monoclinic W3ZrGeSi4 (Cm, no. 8) by MACE-MPA-0 (machine-learned potential) → atomic volume 15.0 Å³/atom
rhombohedral Mg2TiGeO6 (R3, no. 146) by LDA → atomic volume 9.7 Å³/atom
cubic ordered Zn0.75Cd0.25S (P-43m, no. 215) by PBEsol → atomic volume 20.5 Å³/atom
hexagonal molybdenum phosphide (P6_3/mmc, no. 194) by PET-MAD-S 1.6 (machine-learned potential) → atomic volume 14.4 Å³/atom; vs expt.: MoP (P-6m2): volume = 14.35 Å³/atom (diffraction)
rhombohedral cesium tin bromide (R-3m, no. 166) by r²SCAN → atomic volume 39.5 Å³/atom
triclinic Hf2TiGeO8 (P1, no. 1) by PBE → atomic volume 10.9 Å³/atom
W2CrMoO12 (Amm2) by PET-MAD-S 1.6 (machine-learned potential) → atomic volume 14.0 Å³/atom
rhombohedral AuInO2 (R-3m, no. 166) by SevenNet-l3i5 (machine-learned potential) → atomic volume 15.4 Å³/atom